Calculated properties

crystal  space group  system  functional  remark  result  experimental value
M'-LuTaO4  P2/c  +0.5% uniaxial strain along [010]  SevenNet-l3i5 (machine-learned potential)  -  cell volume per atom 13 A^3/atom  unstrained LuTaO4 (P2/c): volume 11.92 Å³/atom (diffraction)
tetragonal Y2CH2  I-4m2  -  GGA-PBEsol  -  hole effective mass mh* harmonically averaged over directions 0.410 m0  -
MoWO6  -  freestanding sheet  GGA-PBE  -  calculated energy gap 1.3 eV  -
Al2PAs  P-4m2  +1.5% shear strain between [100] and [001]  WC  -  strain energy 0.835 meV per atom; shear stress 0.826 GPa  -
spinel zinc indate  -  +2% uniaxial strain parallel to [111]  GGA-PBE  -  CBM effective mass 0.17 m0  -
rutile (titania)  -  biaxially strained by -2.4% in the (100) plane  GGA-PBEsol  without LO-TO splitting  top zone-centre optical mode 806 1/cm  unstrained TiO2 (rutile, P42/mnm): highest zone-centre phonon 826 cm⁻¹ (Raman)
tetragonal CuNaSe  P4/nmm  biaxially strained by +2.4% in the (110) plane  PBE+D3(BJ)+U  -  frequency of the lowest Γ-point optical mode (negative values denote imaginary frequencies) 63.42 1/cm  -
tetragonal SnSiO4  I41/amd  -  rigid-ion Morse (force field)  -  cell volume per atom 11 A^3/atom  -